First-principles data

r²SCAN run on Ta3Fe3Ni3Al2Ga [Imm2] finished: magnetization M = 0.50 μB per atom
optB88-vdW+U run on rhombohedral CuGdO2 [R-3m] finished: magnetization M = 1.75 μB per atom
HSEsol run on CoNi5 [Cmmm] finished: magnetization M = 0.99 μB per atom
LDA run on tetragonal F5Fr2Rh [P4/mmm], -3% biaxial strain in the (001) plane, other dimensions held finished: magnetization M = 0.04 μB per atom
PBEsol+SOC run on tetragonal CoCu2In [P4/mmm], on the lattice of PdCu2In finished: magnetization M = 0.16 μB per atom
TM run on tetragonal CoFeSiTi [I-4m2] finished: magnetization M = 0.25 μB per atom; vs observed: CoFeSiTi (F-43m): saturation moment per atom = 0.3108 μB (magnetometry)
GGA-PBEsol run on orthorhombic HNiRb [Cmcm] finished: magnetization M = 0.02 μB per atom
LDA run on Ti3Ag5 [Amm2] finished: magnetization M = 0.24 μB per atom